BaCaTi2O6 (I4mm) | r2SCANh (remark: without LO-TO splitting) | highest-frequency Γ mode without LO–TO splitting 839 cm⁻¹
MgNi4O8 (R-3m, rhombohedral) | r2SCAN+U (remark: without LO-TO splitting) | highest-frequency Γ mode without LO–TO splitting 661 cm⁻¹
LiCaSb (Pnma, orthorhombic) | r2SCANh (remark: without LO-TO splitting) | highest-frequency Γ mode without LO–TO splitting 363 cm⁻¹
SnMoO4 (I41md, tetragonal) | HSEsol (remark: without LO-TO splitting) | highest-frequency Γ mode without LO–TO splitting 777 cm⁻¹; vs observed: SnMoO4 (P213): highest zone-centre phonon 911 cm⁻¹ (nanostructure, Raman)
Mg3Nb2O8 (I41/a, tetragonal) | r²SCAN (remark: without LO-TO splitting) | highest-frequency Γ mode without LO–TO splitting 859 cm⁻¹
PbPdF4 (I4/mcm) | PBE0 (remark: without LO-TO splitting) | highest-frequency Γ mode without LO–TO splitting 502 cm⁻¹
Li2Nb4O11 (R-3c, rhombohedral) | r2SCANh (remark: without LO-TO splitting) | highest-frequency Γ mode without LO–TO splitting 883 cm⁻¹
Sr6Nb2O11 (P1, triclinic) | r2SCANh (remark: without LO-TO splitting) | highest-frequency Γ mode without LO–TO splitting 792 cm⁻¹